r²SCAN run on Zr3TiSn4O12 (#160), (02-21) slab (remark: perhaps lowered by a distortion) finished: surface energy per unit area = 0.95 J m⁻²
HSE run on LiNb3O8 (C2/c) finished: E_f = -2.71 eV atom⁻¹
r²SCAN run on La2Zn17 (#166) finished: E_f = -0.30 eV atom⁻¹ [measured: formation enthalpy = -473 kJ/mol (give or take 0.036, at 298 K, by solution calorimetry in tin)]
r2SCAN+U run on CuBe4O4F (#166) finished: E_f = -2.74 eV atom⁻¹